YRuAsO [P4/nmm] / anisotropic Eliashberg theory in PBEsol / superconducting transition temperature from anisotropic Eliashberg theory: 0.0 K
1T'-TaTe2 [C2/m] / r²SCAN+rVV10 / spin polarization of the current (negative for minority spin): 0.0 % / square root of the Fermi-surface average of v_F²: 3.97 10⁵ m/s / minimum directional plasma frequency: 1.39 eV / ρλ figure of merit: 39.8 10⁻¹⁶ Ω m² / best-axis ρλ product: 19.3 10⁻¹⁶ Ω m² / resistivity scaling figure of merit ρ_0 × λ (worst axis): 89.1 10⁻¹⁶ Ω m²
Ga4GeSiS4 [R3m] / r²SCAN+D4 / E_f: -0.59 eV/atom
Ni4Pb3TlZr4 [P-43m] / r2SCAN meta-GGA / Allen-Dynes logarithmic average frequency ω_ln calculated with the r2SCAN functional: 13.9 meV / r2SCAN-calculated λ × mean-squared phonon energy: 80 meV²
Cl4Zr [Cmmm] / r2SCAN meta-GGA / high-frequency dielectric constant: 3.32
CsCl-type ClH4N [P-43m] / BSE on r²SCAN / energy of the first Cl K-edge peak below the conduction band minimum (BSE): -0.1 eV
Li2HgSiTe4 [I-42m] / r2SCAN meta-GGA / calculated electronic band gap: 1.15 eV
Ga2Zr [Fd-3m] / DFT (PBE) / total magnetic moment per atom: 0.00 μ_B/atom
AgISn4Te4 [I4/m] / r²SCAN+rVV10 / calculated electronic band gap: 0.36 eV
Nb4NiP [I422] / r²SCAN+rVV10 / E_f: -0.61 eV/atom
Cl4GeTl2 [Aea2] / DD-r²SCANH with spin-orbit coupling / offset of the lowest direct gap above the band gap computed with DD-r²SCANH: 0.23 eV
Mg2PdZn [Fm-3m] / DFT (PBEsol) / crystal density: 5.66 g/cm3 / total DOS at the Fermi energy: 0.30 per eV per atom
BiCl4Tl [P2/c] / r²SCAN+rVV10 / volume per atom: 31.0 Å³ per atom
Ba3MoN3 [P63/m] / r²SCAN+rVV10 / calculated electronic band gap: 0.00 eV
ferroelectric RbH2PO4 [Fdd2] / r2SCAN meta-GGA / total magnetic moment per atom: 0.00 μ_B/atom
H3PdYb [Pm-3m] / r2SCAN meta-GGA / minimum over directions of the r2SCAN phonon-limited resistivity ρ at 300 K: 8.50 uOhm cm / resistivity anisotropy ρ_max/ρ_min (r2SCAN): 1 / electron-phonon resistivity at 77 K in the Ziman approximation: 0.54 uOhm cm / temperature coefficient of the phonon-limited resistivity at 300 K in r2SCAN: 0.65 % per K / r2SCAN Drude scattering time τ at 300 K: 29.5 fs / intraband plasma energy at the r2SCAN level: 4.42 eV
AsCuNa2 [Cmcm] / an independent-particle absorption spectrum (r²SCAN+rVV10, shifted to HSE06's gap) / refractive-index anisotropy at 589 nm: 1.704 / calculated offset of the absorption edge above E_g: 0.34 eV
BBe2F2O3Rb [R-3c] / Boltzmann equation in r²SCAN / fractional contribution of intermode tunnelling to κ_ph at T = 300 K from the phonon Boltzmann equation in r2SCAN: 9 % / r²SCAN-calculated mean κ_ph at 300 K: 3.62 W/mK / mean relative phonon linewidth at 300 K (BTE, r2SCAN): 3.9 %
Au2Bi4La2Ni [P4mm] / the learned potential PET-OMATPES, at its own relaxed structure and not DFT's / MLIP-optimized volume: 26.11 Å³ per atom / formation energy of the structure optimised solely with a machine-learnt potential: -0.586 eV/atom / ΔE_hull from MLFF-only structural relaxation: 116 meV per atom
In2MgS4 [Imma] / r2SCAN meta-GGA / crystal density: 4.07 g/cm3 / energy relative to competing phases: -7 meV per atom / E_coh: 3.66 eV/atom [experiment: In2MgS4 (spinel, Fd-3m): density = 4.132 g/cm³ (X-ray density)]
BBe2CuS4 [I-4], temperature: 600, bands: hse06, carriers: holes, doping: 19 / perturbation theory (r²SCAN) / AMSET input high-frequency relative permittivity: 6.1
Br2SW2 [Cmcm] / r²SCAN+rVV10 / E_f: -0.55 eV/atom
KMnSb [Cmcm] / r²SCAN+rVV10 / crystal density: 4.21 g/cm3 / E_coh: 2.89 eV/atom
CCsFHgO3 [P-6] / r2SCAN meta-GGA / volume per atom: 17.2 Å³ per atom
CGeY3 [Pm-3m] / r²SCAN+rVV10, from the optical spectrum / plasma frequency ω_p of the free electrons: 3.45 eV
ILi [P63mc] / r²SCAN+rVV10 / volume per atom: 32.1 Å³ per atom [experiment: ILi (Fm-3m): volume = 27.00 Å³/atom (diffraction)]
elpasolite F6K2NaSc [Fm-3m] / HSE06 hybrid DFT / calculated electronic band gap: 9.18 eV
Al2Nb5WZr4 [Amm2] / r2SCAN meta-GGA / volume per atom: 19.3 Å³ per atom
MoSSe [P63mc] / HSE06+D3 / calculated smallest valence-to-conduction band separation at the same k-point: 2.19 eV / crystal density: 6.43 g/cm3 / energy relative to competing phases: 15 meV per atom
MgAgAlSb2 [P-4m2] / r2SCAN meta-GGA / crystal density: 5.13 g/cm3 / energy relative to competing phases: 176 meV per atom / E_coh: 2.76 eV/atom / total DOS at the Fermi energy: 0.17 per eV per atom
CsAgHg3O4 [P4bm], temperature: 300 / Boltzmann equation in PET-MAD, on a structure that the potential relaxed and DFT didn't / isotropic average of the lattice thermal conductivity κ_l at 300 K from MLP-based BTE calculations: 0.57 W/mK / κ_L along the highest-κ_L direction (BTE, MLIP, 300 K): 0.61 W/mK / Boltzmann-transport lattice thermal conductivity κ_l along the poorest-conducting direction at 300 K from a machine-learned force field: 0.51 W/mK / κ_L,max/κ_L,min at 300 K (MLIP, BTE): 1.20 / directionally averaged lattice thermal conductivity κ_L of the isotopically pure crystal at 300 K from the phonon BTE with an ML potential: 0.58 W/mK / MLIP-BTE average phonon linewidth normalized by frequency at 300 K: 5.4 %
scheelite-type NaO4Tc / r2SCAN meta-GGA / static ε_r: 7.4